Calculated properties

HISS predicts that a Zr-on-La substitution (Zr(La)) in LaYSbBi (R3m, no. 160) (14.3% Zr doping) has a density of states within about 0.4 eV of the Fermi level of 0.118 states/eV per atom.
MACE-MPA-0 (machine-learned potential) gives Zr₄PtCu (P4/mmm, no. 123) a formation energy of -0.44 eV per atom.
r²SCAN predicts that a neutral Mn-on-Cu antisite defect (Mn(Cu)) in CuMn₂Se₄ (Fd3̄m, no. 227) (28 atoms per supercell) has a density of states within about 0.4 eV of the Fermi level of 0.369 states/eV per atom, a spin polarisation near the Fermi level of 95.59 %, a net spin moment of the cell of 34 μB and a largest spin moment on one atom of 4.229 μB.
Stillinger-Weber (force field) predicts that a (010)-oriented HgZn₃Te₄ surface (Cm, no. 8) (10.9 Å thin film) has a surface energy of 0.63 J/m².
HSE03+SOC predicts that Sc₃Ir₃Ge₂Si (P31m, no. 157) has a density of states within about 0.4 eV of the Fermi level of 0.257 states/eV per atom.
rev-vdW-DF2 gives the (100) surface of ZrGaSe (P4/nmm) (9.1 Å film) (remark: doubtful: it includes the strain energy of another functional's geometry) a surface energy of 1.55 J/m².
r²SCAN+D4 gives a neutral missing Hg atom (v(Hg)) in CsRbHgTe (F4̄3m, no. 216) (32-atom cell, μ_i = μ_i(pure element)) (remark: doubtful: it includes the strain energy of another functional's geometry) a formation energy of 0.00 eV.
HSEsol predicts that a Bi-on-Sc substitution (Bi(Sc)) (11-fold site) in Sc₄TeSe (P2₁/m, no. 11) (1/16 substitution) has a density of states within about 0.4 eV of the Fermi level of 0.631 states/eV per atom.
SevenNet-0 (machine-learned potential) gives an I-on-Te substitution (I(Te)) in Y₂TeSe (P4mm, no. 99) (1/8 substitution) a substitution energy of 1.05 eV.
PBEsol+DMFT predicts that a Te-on-P substitution (Te(P)) (site 3 of 4) in Hf₄Ni₃P₈ (P4̄m2, no. 115) (12.5% Te doping) has a largest lasting moment of a d shell in the paramagnet of 0.058 μB and a largest instantaneous moment of a d shell of 0.965 μB.
r²SCAN+D3(BJ)-ATM predicts that a Sr-on-Ac substitution (Sr(Ac)) in AcScO₃ (Imma, no. 74) (1/8 substitution) (remark: doubtful: the moment doesn't fit the electron count, so bands are partly filled on this k-mesh) has a calculated widest gap near the Fermi level of 4.666 eV and a calculated gap between filled and empty levels of 0.000 eV.
GGA-PBEsol gives a Bi-on-Sn substitution (Bi(Sn)) in CdSnPSb (I2₁2₁2₁, no. 24) (1/8 substitution) a calculated gap between filled and empty levels of 0.000 eV.
PBEsol+D3(BJ) gives a P-on-Se substitution (P(Se)) in Cu₂CdSnS₂Se₂ (Fmm2, no. 42) (1/8 substitution) (remark: doubtful: it includes the strain energy of another functional's geometry) a substitution energy of 0.94 eV.
r²SCAN predicts that a (101̄0)-oriented Nb₂Ru surface (P3̄m1, no. 164) (11.7 Å thin film) has a work function of 3.86 eV.
r²SCAN predicts that a (112̄0)-oriented Co₆PdNi surface (P3m1, no. 156) (6.3 Å thin film) has a mean distance to the nearest neighbour of 2.395 Å, a distance between the film's outermost nuclei of 5.727 Å and a shortest distance between two atoms of 2.344 Å.
r²SCAN+D3(BJ)-ATM gives a S-on-Cl substitution (S(Cl)) (3-fold site) in alpha-Y₂NCl₃ (1/12 substitution) a substitution energy of 2.86 eV.
rev-vdW-DF2 predicts that a (001)-oriented Pd₂Te surface (I4/mmm, no. 139) (4.1 Å thin film) (remark: doubtful) has a density of states within about 0.2 eV of the Fermi level of 0.545 states/eV per atom.
LDA predicts that a (110)-oriented SnS surface (I4/m, no. 87) (11.8 Å thin film) has an ionization energy of 5.49 eV. In the lab, SnS (Pnma) shows an ionisation energy of 4.71 eV (single crystal, 300 K, XPS).
r²SCAN predicts that Ge6SiC (R3m) has a volume of 19.7 Å³ per atom.
HSE gives the (100) surface of Ba2MgBi2 (Cmc21) (9.9 Å film) an ionization energy of 3.66 eV.
r²SCAN gives Ga substituting for Al in InAl2 (P-3m1) (1 in 18) a substitution energy of 0.02 eV.
GGA-PBEsol predicts that a neutral missing P atom (v(P)) (4-fold site) in Ca₂Pt₇ZnP₃ (I4̄m2, no. 119) (26-atom cell, μ_i = μ_i(pure element)) has a formation energy of 2.83 eV.
Hartree-Fock predicts that a Zn-on-Li substitution (Zn(Li)) (site 2 of 2) in antifluorite Li₆CoO₄ (1/24 substitution) has a net spin moment of the cell of 11 μB and a largest spin moment on one atom of 2.777 μB.
r²SCAN+D3(BJ) gives TiS₂ (C2/m, no. 12) a volume of 19.4 Å³ per atom. As measured, TiS2 (P-3m1) has a volume of 19.14 Å³/atom (diffraction).
r²SCAN gives Ba₂LiAg₃In₂Ge₂ (Pmm2, no. 25) a volume of 25.0 Å³ per atom.
r²SCAN predicts that a neutral missing Pb atom (v(Pb)) in Cs₂AgPbCl₆ (I4/m, no. 87) (40 atoms per supercell) has a mean outward shift of the defect site's first shell of neighbours of 0.220 Å and a largest shift of a host atom of 0.221 Å.
LDA gives Nb₄InC₂Bi (P6̄m2, no. 187) a density of states within about 0.2 eV of the Fermi level of 0.484 states/eV per atom.
r²SCAN gives a (001)-oriented Ni₄ZnO₅ surface (Immm, no. 71) (7.3 Å thin film) (remark: not the ground state) a density of states within about 0.2 eV of the Fermi level of 0.287 states/eV per atom, a spin polarisation near the Fermi level of -45.19 % and a largest spin moment on one atom of 1.629 μB.
r²SCAN+SOC gives Pt substituting for Si in Nb5Si3 (P63/mcm) (16.7% Pt) a density of states within about 0.4 eV of the Fermi level of 0.612 states/eV per atom.
r²SCAN+rVV10 gives Mg₃NiIn₃Ge₂ (P31m, no. 157) a density of states within about 0.4 eV of the Fermi level of 0.251 states/eV per atom.
HSE predicts that a neutral S vacancy (next to 3 Mg and 1 Zn) in Mg2HgZn2S5 (Cm) (30-atom cell) has a calculated widest gap near the Fermi level of 2.170 eV and a calculated gap between filled and empty levels of 2.170 eV.
RS-DDH+SOC gives CdHg₂Zn₅S₈ (P3m1, no. 156) a calculated widest gap near the Fermi level of 1.525 eV and a calculated gap between filled and empty levels of 1.525 eV.